CdI2-type MgBr$_{2}$ [P$\bar{3}$m1] was studied in r2SCAN+D3(BJ), where its shear modulus (Hill average) equals 13.03 GPa, its Young's modulus (Hill average) equals 32.49 GPa, its elastic constant C11 equals 65.30 GPa, its elastic constant C12 equals 17.72 GPa and its elastic constant C13 equals 7.12 GPa.

Within DFT-PBE, zinc-blende CdSe (lattice fixed to that of HgSe) is found to have a shear modulus (Hill average) of 15.30 GPa, a Young's modulus (Hill average) of 40.57 GPa, an elastic constant C11 of 51.23 GPa, an elastic constant C12 of 32.59 GPa and an elastic constant C44 of 21.33 GPa. Experiment gives CdSe (F-43m) a Young's modulus of 53 GPa (film, on GaSb (211)B substrate, nanoindentation). Experiment gives unstrained CdSe (P63mc) a shear modulus of 15.3 GPa.

Within MACE-MPA-0 (machine-learned potential), Ba$_{2}$AlNbO$_{6}$ [P4/mmm] is found to have a shear modulus (Hill average) of 92.08 GPa, a Young's modulus (Hill average) of 227.7 GPa, an elastic constant C11 of 272.4 GPa, an elastic constant C12 of 93.01 GPa, an elastic constant C13 of 96.51 GPa and an elastic constant C33 of 193.7 GPa.

ordered Si$_{0.5}$Sn$_{0.5}$ [P$\bar{3}$m1] was studied in GFN1-xTB (tight binding), where its shear modulus (Hill average) equals 15.59 GPa, its Young's modulus (Hill average) equals 42.78 GPa, its elastic constant C11 equals 73.05 GPa, its elastic constant C12 equals 40.78 GPa, its elastic constant C13 equals 42.13 GPa and its elastic constant C33 equals 118.6 GPa.

ordered Sn$_{0.125}$Si$_{0.875}$ [P$\bar{4}$m2] was studied in DFT-PBE, where its shear modulus (Hill average) equals 53.98 GPa, its Young's modulus (Hill average) equals 132.0 GPa, its elastic constant C11 equals 159.9 GPa, its elastic constant C12 equals 26.52 GPa and its elastic constant C13 equals 51.57 GPa.

Within SevenNet-0 (machine-learned potential), Ti$_{3}$VC$_{4}$ [Pm$\bar{3}$m] is found to have a shear modulus (Hill average) of 150.1 GPa, a Young's modulus (Hill average) of 388.7 GPa, an elastic constant C11 of 597.6 GPa, an elastic constant C12 of 174.4 GPa, an elastic constant C44 of 118.9 GPa and a Poisson's ratio (Hill average) of 0.295.

rock-salt CrN was studied in PET-OMat-S (machine-learned potential) (remark: not the ground state), where its shear modulus (Hill average) equals 136.0 GPa, its Young's modulus (Hill average) equals 332.8 GPa, its elastic constant C11 equals 452.7 GPa, its elastic constant C12 equals 74.20 GPa, its elastic constant C44 equals 108.8 GPa and its Poisson's ratio (Hill average) equals 0.223. In the lab, CrN (Fm-3m) shows a Young's modulus of 400 GPa (298 K). In the lab, CrN (Fm-3m) shows a C11 of 540 GPa (film, X-ray diffraction strain analysis of a polycrystalline coating) and a Poisson's ratio of 0.22 (film).

ordered RuSn$_{0.75}$Si$_{0.25}$ [R3] was studied in PET-MAD-S 1.6 (machine-learned potential), where its shear modulus (Hill average) equals 65.18 GPa, its Young's modulus (Hill average) equals 170.4 GPa, its elastic constant C11 equals 242.1 GPa, its elastic constant C12 equals 109.9 GPa, its elastic constant C13 equals 89.50 GPa and its elastic constant C33 equals 262.8 GPa.

ordered W$_{0.5}$Mo$_{0.5}$N [Pmm2] was studied in MACE-MPA-0 (machine-learned potential), where its shear modulus (Hill average) equals 210.1 GPa, its Young's modulus (Hill average) equals 543.6 GPa, its Poisson's ratio (Hill average) equals 0.294, its longitudinal speed of sound in a polycrystal equals 7.451 km/s, its transverse speed of sound in a polycrystal equals 4.027 km/s and its elastic Debye temperature equals 624.0 K.

Ta [Im-3m] was studied in PET-OMAD-S (machine-learned potential), where its shear modulus (Hill average) equals 25.75 GPa, its Young's modulus (Hill average) equals 73.69 GPa, its elastic constant C11 equals 205.3 GPa, its elastic constant C12 equals 163.4 GPa, its elastic constant C44 equals 29.54 GPa and its Poisson's ratio (Hill average) equals 0.431. In the lab, it shows a shear modulus of 68.6 GPa (bcc), a Young's modulus of 186 GPa (body-centered cubic, 298 K), a C11 of 267 GPa (bcc, single crystal, 298 K), a C12 of 160.8 GPa (single crystal, 300 K), a C44 of 81.8 GPa (single crystal, 298 K) and a Poisson's ratio of 0.35 (body-centered cubic).

Within SevenNet-0+D3(BJ) (machine-learned potential), GaAlS$_{3}$ [Cm] is found to have a shear modulus (Hill average) of 30.53 GPa, a Young's modulus (Hill average) of 80.76 GPa, a Poisson's ratio (Hill average) of 0.323, a longitudinal speed of sound in a polycrystal of 5.844 km/s, a transverse speed of sound in a polycrystal of 2.991 km/s and an elastic Debye temperature of 375.4 K.

Within DFT-PBEsol, AlSb [F-43m] is found to have a shear modulus (Hill average) of 29.53 GPa, a Young's modulus (Hill average) of 74.99 GPa, an elastic constant C11 of 81.55 GPa, an elastic constant C12 of 40.63 GPa and an elastic constant C44 of 37.76 GPa. In the lab, AlSb (F-43m) shows a shear modulus of 31.9 GPa, a Young's modulus of 83 GPa (polycrystal, 298 K), a C11 of 89.39 GPa (sphalerite, 300 K, ultrasonic wave propagation), a C12 of 44.2 GPa (ZnS type, single crystal, adiabatic) and a C44 of 40.76 GPa (single crystal, 298 K).

wurtzite ZnS was studied in Stillinger-Weber (force field), where its shear modulus (Hill average) equals 22.23 GPa, its Young's modulus (Hill average) equals 61.01 GPa, its elastic constant C11 equals 110.9 GPa, its elastic constant C12 equals 64.74 GPa, its elastic constant C13 equals 63.22 GPa and its elastic constant C33 equals 111.7 GPa. Measurements on it find a shear modulus of 33.3 GPa (single crystal), a Young's modulus of 87.3 GPa (single crystal), a C11 of 131.2 GPa, a C12 of 60 GPa (wurtzite (2H), single crystal, 298 K), a C13 of 50.9 GPa and a C33 of 140.8 GPa.

Sc$_{2}$FeAlO$_{6}$ [R3] was studied in PET-OMat-S (machine-learned potential), where its shear modulus (Hill average) equals 86.98 GPa, its Young's modulus (Hill average) equals 224.4 GPa, its elastic constant C11 equals 325.9 GPa, its elastic constant C12 equals 155.2 GPa, its elastic constant C13 equals 101.2 GPa and its elastic constant C33 equals 259.3 GPa.

Within SevenNet-l3i5 (machine-learned potential), HfZr2SiO8 [P2/m] is found to have a shear modulus (Hill average) of 88.17 GPa and a Young's modulus (Hill average) of 233.1 GPa.

Within PBE+U, half-Heusler LuNiSb [F$\bar{4}$3m] (remark: doubtful) is found to have a shear modulus (Hill average) of 58.70 GPa, a Young's modulus (Hill average) of 146.2 GPa, an elastic constant C11 of 187.9 GPa, an elastic constant C12 of 49.27 GPa, an elastic constant C44 of 52.52 GPa and a Poisson's ratio (Hill average) of 0.245.

Sn4Ge3Si3 [Imm2] was studied in PET-OMAD-S (machine-learned potential), where its shear modulus (Hill average) equals 27.56 GPa, its Young's modulus (Hill average) equals 71.16 GPa, its Poisson's ratio (Hill average) equals 0.291, its Vickers hardness (empirical estimate) equals 4.162 GPa, its longitudinal speed of sound in a polycrystal equals 4.364 km/s and its transverse speed of sound in a polycrystal equals 2.370 km/s.

Within SevenNet-0 (machine-learned potential), Mo$_{3}$MnN$_{4}$ [P2/m] is found to have a shear modulus (Hill average) of 112.1 GPa and a Young's modulus (Hill average) of 298.1 GPa.

Within SevenNet-l3i5 (machine-learned potential), GeSi$_{5}$C$_{5}$Sn [P3m1] is found to have a shear modulus (Hill average) of 75.49 GPa, a Young's modulus (Hill average) of 196.1 GPa, an elastic constant C11 of 262.9 GPa, an elastic constant C12 of 97.84 GPa, an elastic constant C13 of 109.1 GPa and an elastic constant C33 of 312.2 GPa.

Within PET-OMAD-S+D3(BJ) (machine-learned potential), YSc$_{4}$InN$_{6}$ [Cm] is found to have a shear modulus (Hill average) of 136.5 GPa, a Young's modulus (Hill average) of 331.6 GPa, a Poisson's ratio (Hill average) of 0.215, a longitudinal speed of sound in a polycrystal of 8.218 km/s, a transverse speed of sound in a polycrystal of 4.954 km/s and an elastic Debye temperature of 719.7 K.

Within PET-MAD-S 1.6+D3(BJ) (machine-learned potential), Sc4AlN5 [I4/mmm] is found to have a shear modulus (Hill average) of 179.5 GPa, a Young's modulus (Hill average) of 418.9 GPa, an elastic constant C11 of 452.0 GPa, an elastic constant C12 of 69.68 GPa, an elastic constant C13 of 101.5 GPa and an elastic constant C33 of 436.6 GPa.

Within PET-MAD-S 1.6 (machine-learned potential), W$_{2}$NbCN$_{2}$ [Pm] is found to have a shear modulus (Hill average) of 138.5 GPa, a Young's modulus (Hill average) of 358.3 GPa, a Poisson's ratio (Hill average) of 0.294, a longitudinal speed of sound in a polycrystal of 6.202 km/s, a transverse speed of sound in a polycrystal of 3.352 km/s and an elastic Debye temperature of 497.2 K.

Within MACE-MPA-0 (machine-learned potential), AgAuY$_{2}$O$_{4}$ [P$\bar{6}$m2] is found to have a shear modulus (Hill average) of 30.45 GPa, a Young's modulus (Hill average) of 83.30 GPa, an elastic constant C11 of 158.4 GPa, an elastic constant C12 of 62.64 GPa, an elastic constant C13 of 73.62 GPa and an elastic constant C33 of 225.8 GPa.

Ti$_{8}$Al$_{2}$C$_{3}$N$_{3}$ [P3m1] was studied in PET-OMat-S (machine-learned potential), where its shear modulus (Hill average) equals 128.7 GPa, its Young's modulus (Hill average) equals 311.2 GPa, its elastic constant C11 equals 357.2 GPa, its elastic constant C12 equals 93.02 GPa, its elastic constant C13 equals 92.68 GPa and its elastic constant C33 equals 332.5 GPa.

ZrWGe [Ima2] was studied in PET-OMAD-S (machine-learned potential), where its shear modulus (Hill average) equals 85.76 GPa and its Young's modulus (Hill average) equals 221.6 GPa.

Within PET-OMAD-S (machine-learned potential), HfNb$_{2}$N$_{3}$ [P4/mmm] is found to have a shear modulus (Hill average) of 147.8 GPa, a Young's modulus (Hill average) of 376.8 GPa, an elastic constant C11 of 472.7 GPa, an elastic constant C12 of 273.9 GPa, an elastic constant C13 of 112.6 GPa and an elastic constant C33 of 564.6 GPa.

rutile-type SiO$_{2}$ was studied in MACE-MPA-0 (machine-learned potential), where its shear modulus (Hill average) equals 202.3 GPa, its Young's modulus (Hill average) equals 489.4 GPa, its elastic constant C11 equals 410.2 GPa, its elastic constant C12 equals 165.8 GPa, its elastic constant C13 equals 193.1 GPa and its elastic constant C33 equals 682.5 GPa. Experiment gives SiO2 (P42/mnm) a shear modulus of 220 GPa (ultrasonic sound velocities), a Young's modulus of 536.2 GPa (single crystal, Hill average of measured single-crystal constants), a C11 of 453 GPa (stishovite (rutile structure), 298 K), a C12 of 211 GPa (stishovite (rutile structure), 298 K), a C13 of 203 GPa (stishovite (rutile structure), 298 K) and a C33 of 776 GPa (stishovite (rutile structure), 298 K).

AgNiCuAl [P4mm] was studied in MACE-MPA-0 (machine-learned potential), where its shear modulus (Hill average) equals 40.10 GPa, its Young's modulus (Hill average) equals 107.7 GPa, its elastic constant C11 equals 140.9 GPa, its elastic constant C12 equals 95.02 GPa, its elastic constant C13 equals 106.1 GPa and its elastic constant C33 equals 129.1 GPa.

Within DFT-PBE, MgO [Fm-3m] is found to have a shear modulus (Hill average) of 119.9 GPa, a Young's modulus (Hill average) of 285.0 GPa, a Poisson's ratio (Hill average) of 0.188, a longitudinal speed of sound in a polycrystal of 9.453 km/s, a transverse speed of sound in a polycrystal of 5.857 km/s and an elastic Debye temperature of 905.5 K. Measurements on MgO (Fm-3m) find a shear modulus of 130.3 GPa (periclase, 298 K, isotropic average), a Young's modulus of 300 GPa (rock-salt), a Poisson's ratio of 0.18 (298 K), a longitudinal speed of sound of 9.692 km/s (periclase, single crystal, 298 K, isotropic average from single-crystal data), a transverse speed of sound of 6.05 km/s (periclase, 298 K, isotropic aggregate (VRH)) and a Debye temperature of 945 K (300 K, from elastic constants).

O3-type NaCrS$_{2}$ was studied in MACE-MPA-0 (machine-learned potential), where its shear modulus (Hill average) equals 35.21 GPa, its Young's modulus (Hill average) equals 89.52 GPa, its elastic constant C11 equals 142.0 GPa, its elastic constant C12 equals 45.87 GPa, its elastic constant C13 equals 33.01 GPa and its elastic constant C33 equals 94.16 GPa.

Within MACE-MPA-0 (machine-learned potential), RuGe [P2$_{1}$3] (lattice fixed to that of RuSi) is found to have a shear modulus (Hill average) of 143.5 GPa, a Young's modulus (Hill average) of 377.1 GPa, an elastic constant C11 of 497.0 GPa, an elastic constant C12 of 257.6 GPa and an elastic constant C44 of 162.0 GPa.

Within PET-MAD-S 1.6 (machine-learned potential), Mo$_{2}$Ga [P6$_{3}$/mmc] is found to have a shear modulus (Hill average) of 29.98 GPa, a Young's modulus (Hill average) of 85.52 GPa, an elastic constant C11 of 268.9 GPa, an elastic constant C12 of 212.2 GPa, an elastic constant C13 of 93.66 GPa and an elastic constant C33 of 405.9 GPa.